Formula  Symmetry  Case  Theory  Remark  Result  measured
TiMoTe$_{4}$  P-3m1  Bi atom occupying a Te lattice site (site 1 of 4), 1 of 24 replaced  HSE06  -  N(E) within ~0.4 eV of E$_{F}$ 0.213 states/eV per atom  -
LuB$_{2}$C  Pbam  neutral C on the B site (next to 2 B and 1 C), 32-atom simulation cell, with respect to the elemental phases  r2SCAN+SOC  doubtful: it includes the strain energy of another functional's geometry  formation energy E$_{f}$ 1.3 eV  -
KOsF6  R-3  -  PBEsol  -  atomic volume 15 Å³ per atom  volume 15.14 Å³/atom (diffraction)
(11-20) La$_{2}$YSc surface  R3m  5.3 Å thin film  HSE06  -  N(E) within ~0.2 eV of E$_{F}$ 1.427 states/eV per atom  -
WMo2Si6  Fmmm  (001) surface, 13.6 Å film  LDA  -  N(E) within ~0.2 eV of E$_{F}$ 0.374 states/eV per atom  -
Bi$_{2}$SSe$_{2}$  Pnma  -  HSE06  -  atomic volume 28 Å³ per atom  -
CaHBr$_{2}$  P-1  I atom occupying a Br lattice site (site 2 of 2), 1 of 16 replaced  HSE06  doubtful: the cell may not be fully relaxed  unit cell dimension c 10.29 Å; lattice volume change on a per-atom basis 4.475 %  -
Ta9Nb2  C2/m  -  PBEsol  -  atomic volume 18 Å³ per atom  -
A15 Mo$_{3}$Ge  Pm-3n  Nb atom occupying a Ge lattice site, 25% Nb substitution  WC  -  N(E) within ~0.4 eV of E$_{F}$ 0.586 states/eV per atom  -
LaYS3  P21/m  (110) surface, 10.6 Å film  PET-OMAD-S (machine-learned potential)  -  surface energy σ 0.6 J/m^2  -
ordered inverse spinel Mg$_{2}$TiO$_{4}$  -  Te atom occupying a Ti lattice site, 1 of 4 replaced  SOGGA  -  substitutional energy 7.0 eV  -
chalcopyrite GaAs$_{0.5}$Sb$_{0.5}$  -  -  r2SCAN  -  atomic volume 26 Å³ per atom  -
CsLi$_{2}$BiBr$_{6}$  R-3  -  PBEsol  -  formation energy per atom -1.4 eV/atom  -
(10-10) Y$_{2}$ZrIr$_{3}$ surface  P6$_{3}$/mmc  14.6 Å thin film  LDA  -  N(E) within ~0.2 eV of E$_{F}$ 0.612 states/eV per atom  -
Ti$_{3}$Nb$_{2}$Ru$_{6}$Al  Pmm2  neutral Nb-site vacancy (site 1 of 2), 24-atom supercell  r2SCAN  doubtful: the average over energy may be far from the value at the Fermi level itself, and can even change the other way  N(E) within ~0.4 eV of E$_{F}$ 0.356 states/eV per atom  -
(11-20) BaInTeO$_{6}$ surface  P312  8.2 Å thin film  PBEsol  -  N(E) within ~0.2 eV of E$_{F}$ 1.053 states/eV per atom  -
MoIn2SbO8  Cmmm  neutral O vacancy (next to 1 Mo), 24-atom cell  PBEsol+DMFT  not the ground state  largest local d moment surviving at long times in the paramagnet 0.896 Bohr magnetons; largest instantaneous d-shell moment m$_{inst}$ 1.680 Bohr magnetons  -
ordered In$_{0.5}$Ga$_{0.5}$Te  -  Ni atom occupying an In lattice site in a sheet, 1 of 9 replaced  PET-OMat-S (machine-learned potential)  -  substitutional energy 1.6 eV  -
HfCoSn  P-62c  neutral Sn on the Co site (9-fold site), 36-atom simulation cell, with respect to the elemental phases  PBEsol  -  formation energy E$_{f}$ 4.0 eV  -
MgCdZn$_{6}$S$_{8}$  P-42m  -  HSE06  -  calculated maximum gap around the Fermi energy 3.177 eV; calculated ε(lowest unoccupied) − ε(highest occupied) 3.177 eV  -
half-Heusler GdNiBi  -  neutral interstitial O atom, 24-atom simulation cell, with respect to the elemental phases  SOGGA  doubtful: it includes the strain energy of another functional's geometry  formation energy E$_{f}$ -1.7 eV  -
(110) Ga$_{2}$GeTe surface  I-42d  16.8 Å thin film  PET-MAD-S 1.6 (machine-learned potential)  -  surface energy σ 0.6 J/m^2  -
Co$_{2}$CuSn$_{4}$  R-3m  -  MACE-MPA-0 (machine-learned potential)  -  atomic volume 19 Å³ per atom  -
Si$_{2}$Te$_{2}$I  P-1  two-dimensional (2D) nanosheet, 2 monolayers  HSE12  -  ionization potential (IP) 5.5 eV  -
NbMo$_{2}$Pt  P4$_{2}$/mmc  neutral Mo on the Pt site, 32-atom supercell  AM05  -  N(E) within ~0.4 eV of E$_{F}$ 1.039 states/eV per atom  -
SiTe  R-3m  two-dimensional (2D) nanosheet, 2 monolayers  rev-vdW-DF2  -  cleavage energy E$_{cl}$ 0.4 J/m^2  -
MgSc2Pd3  P-3m1  -  MACE-MPA-0 (machine-learned potential)  -  incompressibility 93 GPa  -
ordered K$_{2.5}$Li$_{0.5}$Sb  R-3m  -  MACE-MPA-0 (machine-learned potential)  -  atomic volume 38 Å³ per atom  -
4H-ZnS  -  Rh atom occupying a Zn lattice site (site 2 of 2), 1 of 16 replaced  HSE06  -  calculated maximum gap around the Fermi energy 1.652 eV; calculated ε(lowest unoccupied) − ε(highest occupied) 1.652 eV; net spin magnetisation per cell 3 Bohr magnetons; maximum atom-resolved spin moment 1.867 Bohr magnetons  undoped ZnS (4H, P63mc): band gap 3.85 eV
Cs2ReFBr5  I4mm  (100) surface, 14.9 Å film  HSE06  not the ground state  average nearest-neighbour interatomic distance 2.619 Å; distance between the top and bottom atomic planes of the slab 14.71 Å; minimum interatomic distance 1.938 Å  -
AlTiSr$_2$O$_6$  #225  -  r2SCAN  -  N(E) within ~0.4 eV of E$_{F}$ 0.461 states/eV per atom  -
KNCO  R3m  (11-20) surface, 8.3 Å film  HSE06  -  calculated band gap E$_{g}$ 5.5 eV  -